DFT results

Within HSE06, a Ra$_2$TlTaO$_6$(110) slab (space group Fm$\bar{3}$m) (t$_{film}$ = 12.0 Å) is found to have an ionization potential of 6.4 eV.
Within r²SCAN+D3(BJ), an InAl$_3$P$_2$As$_2$(010) slab (space group Cm) (t$_{film}$ = 8.0 Å) is found to have an ionization potential of 5.7 eV.
Te substituting for Se (site 1 of 3) in a sheet of GaSe (1 in 18) was studied in PBEsol, where its ionization potential equals 5.5 eV.
A nanosheet of SnGeS$_2$Se$_2$ (space group P2$_1$/m) (1-layer slab) was studied in rVV10 (remark: doubtful), where its ionization potential equals 6.3 eV.
Within vdW-DF3-opt2, a nanosheet of SrCaI$_4$ (space group P2/m) (1-layer slab) is found to have an ionization potential of 7.0 eV.
Within MS0, the (11-20) surface of HgGeSe (space group P3m1) (5.9 Å film) is found to have an ionization potential of 4.4 eV.
an α-LiMgN(110) slab (space group F$\bar{4}$3m) (t$_{film}$ = 8.8 Å) was studied in r2SCAN, where its ionization potential equals 4.1 eV.
Within r2SCAN, a SrHN(110) slab (space group I4mm) (t$_{film}$ = 10.6 Å) is found to have an ionization potential of 2.4 eV.
a Cd$_3$HgS$_2$Se$_2$(11$\bar{2}$0) slab (space group R3m) (t$_{film}$ = 8.4 Å) was studied in HSE12, where its ionization potential equals 6.5 eV.
Within HSE06, a nanosheet of Bi$_4$Sb$_2$S$_2$Te$_7$ (remark: doubtful) is found to have an ionization potential of 5.7 eV.
Within TASK, a Na$_4$UO$_5$(001) slab (space group I4/m) (t$_{film}$ = 6.9 Å) is found to have an ionization potential of 3.7 eV.
Within PBEsol, a nanosheet of Hf$_3$ZrTiSe$_{10}$ (remark: doubtful: it relaxed to a cell whose proportions differ from the given one's by over 8%) is found to have an ionization potential of 5.3 eV.
a CdHg$_2$Zn$_2$Se$_5$(010) slab (space group Imm2) (t$_{film}$ = 8.3 Å) was studied in LDA, where its ionization potential equals 5.5 eV.
Within TASK, the (100) surface of MgAg2SiTe4 (space group I-42m) (15.7 Å film) is found to have an ionization potential of 5.7 eV.
Within HSE06, a thin film exposing the (110) face of CdSnSb$_2$ (t ≈ 14 Å, outermost Sb atoms replaced with Bi) is found to have an ionization potential of 4.7 eV.
Within r²SCAN+D3(BJ), a nanosheet of In$_8$Te$_2$Se$_3$S$_3$ (space group Cm) (2-layer stack) (remark: doubtful) is found to have an ionization potential of 5.5 eV.
Within N12-SX, a KLiZnTe$_2$(100) slab (space group C2/m) (t$_{film}$ = 12.0 Å) is found to have an ionization potential of 4.4 eV.
a Hg$_2$Zn$_3$S$_2$Te$_3$(010) slab (space group Imm2) (t$_{film}$ = 8.5 Å) was studied in AM05, where its ionization potential equals 4.8 eV.
Within HSE06, a nanosheet of MoTe$_2$ is found to have an ionization potential of 5.3 eV.
A thin film exposing the (11$\bar{2}$0) face of RbNaTlBi (film thickness ~11 Å, plane indexed on the ordered lattice) was studied in LDA, where its ionization potential equals 3.2 eV.
a Fr$_3$IrF$_6$(110) slab (space group Fm$\bar{3}$m) (t$_{film}$ = 6.8 Å) was studied in r2SCAN (remark: doubtful: the cells may differ in a second way, such as a distortion that only some of them made, so their differences needn't come from the stated change), where its ionization potential equals 3.4 eV.
The (010) surface of Cu2HgGeSTe3 (space group Cm) (4.2 Å film) was studied in HSE06, where its ionization potential equals 5.8 eV.
a Cu$_2$HgSiSSe$_3$(010) slab (space group Cm) (t$_{film}$ = 12.0 Å) was studied in HSE06, where its ionization potential equals 6.1 eV.
Experimentally, ZrS1.5Se0.5 (alloy, P-3m1) has an ionisation energy of 6.74 eV ((001) face, photoemission threshold). Within HSEsol, a nanosheet of Zr$_2$S$_3$Se (space group Pmn2$_1$) (2-layer stack) (remark: doubtful) is found to have an ionization potential of 6.7 eV.
an alpha-cristobalite BeF$_2$(001) slab (space group P4$_1$2$_1$2) (t$_{film}$ = 6.6 Å) was studied in r2SCAN, where its ionization potential equals 9.8 eV.
a Ca$_4$MgTe$_5$(11$\bar{2}$0) slab (space group R$\bar{3}$m) (t$_{film}$ = 6.6 Å) was studied in PBEsol, where its ionization potential equals 4.0 eV.
Within r²SCAN+D3(BJ), the (100) surface of Na2LiPSe4 (space group I-4) (7.1 Å film) is found to have an ionization potential of 6.0 eV.
a BeZnS$_2$(010) slab (space group Cm) (t$_{film}$ = 3.6 Å) was studied in r²SCAN+D4, where its ionization potential equals 6.7 eV.
Within HISS, the (010) surface of Cd4HgSeTe4 (space group Cm) (9.1 Å film) is found to have an ionization potential of 6.0 eV.
Within r²SCAN+D3(BJ), a nanosheet of Hf$_2$SnS$_4$Se$_2$ (space group Cm) (2-layer stack) (remark: doubtful) is found to have an ionization potential of 6.4 eV.
Within r²SCAN+SOC, a Li$_2$TlAsS$_4$(100) slab (space group I$\bar{4}$2m) (t$_{film}$ = 13.2 Å) is found to have an ionization potential of 6.2 eV.
a FrSeO$_2$F(010) slab (space group P2$_1$/m) (t$_{film}$ = 16.5 Å) was studied in r2SCAN (remark: doubtful: the cell isn't fully relaxed), where its ionization potential equals 6.8 eV.